GeInSbTe4, Cd replacing In in a sheet, 1-in-4 replacement by r2SCAN => lattice parameter along the a axis 4.261 Å, thickness between the outermost atoms 10.65 Å, ⟨dNN⟩ (dopant site, 6-fold coordination) 3.083 Å, ΔA_atom/A_atom -0.241 %
stannite-type CZGeS, Pt replacing Ge, 1-in-4 replacement by r2SCAN => lattice parameter along the a axis 5.324 Å, cell length c 10.46 Å, ⟨dNN⟩ (dopant site, 4-fold coordination) 2.309 Å, lattice volume change on a per-atom basis 0.084 %
ordered PbSe0.5Te0.5 (R3m, rhombohedral), P replacing Se, 1-in-7 replacement by r2SCAN => lattice parameter along the a axis 4.343 Å, cell length c 24.04 Å, ⟨dNN⟩ (dopant site, 6-fold coordination) 3.055 Å, lattice volume change on a per-atom basis -2.112 %
ordered Sn1.5Si1.5N4 (C2, monoclinic) by HSE06 => lattice parameter along the a axis 9.690 Å, cell parameter along the b axis 7.004 Å, cell length c 6.753 Å
SrCrMn2F8 (Cmmm) by HSE06 (remark: not the ground state) => lattice parameter along the a axis 7.058 Å, cell parameter along the b axis 7.440 Å, cell length c 6.786 Å, density ρ 3.741 g/cc, mean nearest-neighbor separation 2.108 Å, minimum atomic pair distance r_min 2.022 Å
C4GeSi4Sn (Cm, monoclinic), Al replacing Ge, 1-in-5 replacement by r2SCAN => lattice parameter along the a axis 5.579 Å, cell parameter along the b axis 17.87 Å, cell length c 3.104 Å, ⟨dNN⟩ (dopant site, 4-fold coordination) 2.547 Å, lattice volume change on a per-atom basis 0.154 %
PdAl2 (Fm-3m), Sc substituting for Al, 1 in 16 by r2SCAN => lattice parameter along the a axis 5.940 Å, ⟨dNN⟩ (dopant site, 4-fold coordination) 2.631 Å, lattice volume change on a per-atom basis 1.926 %
CrGa6Ti (P4/mmm, tetragonal) by PBEsol => lattice parameter along the a axis 3.744 Å, cell length c 8.450 Å, density ρ 7.265 g/cc, mean nearest-neighbor separation 2.647 Å, average distance d_avg from Ga to the 12 nearest atoms 2.764 Å
HfO16Pb11 (C222, orthorhombic) by HSE06 => lattice parameter along the a axis 12.63 Å, cell parameter along the b axis 12.65 Å, cell length c 6.560 Å
MoRh2Ti3 (P4/mmm, tetragonal) by PBEsol => lattice parameter along the a axis 3.098 Å, cell length c 9.196 Å
L12-ordered CrPt3, Bi replacing Cr, 1-in-8 replacement by PBEsol => lattice parameter along the a axis 3.896 Å, ⟨dNN⟩ (dopant site, 12-fold coordination) 2.843 Å, lattice volume change on a per-atom basis 2.635 %
Mg5PdZn2 (Fmmm, orthorhombic) by r2SCAN => lattice parameter along the a axis 9.862 Å, cell parameter along the b axis 9.862 Å, cell length c 12.22 Å
WSnS3Te (Imm2) by r2SCAN => lattice parameter along the a axis 6.698 Å, cell parameter along the b axis 8.783 Å, cell length c 10.97 Å, density ρ 5.418 g/cc, mean nearest-neighbor separation 2.481 Å, minimum atomic pair distance r_min 2.306 Å
Bi2CuPd9 (P4/mmm, tetragonal), Co replacing Pd (site 4 of 4), 1-in-18 replacement by PBEsol => lattice parameter along the a axis 3.992 Å, cell length c 11.80 Å, ⟨dNN⟩ (dopant site, 12-fold coordination) 2.756 Å, lattice volume change on a per-atom basis -0.806 %
Ag2Ba2CoO2Se2 (I4/mmm, tetragonal) by PBEsol => lattice parameter along the a axis 4.029 Å, cell length c 21.06 Å, density ρ 7.181 g/cc, mean nearest-neighbor separation 2.490 Å, minimum atomic pair distance r_min 2.015 Å [measured: a = 4.215 Å (298 K, time-of-flight powder neutron diffraction)]
Ag4EuIn8 (C2/m, monoclinic) by PBEsol => lattice parameter along the a axis 11.47 Å, cell parameter along the b axis 9.921 Å, cell length c 5.794 Å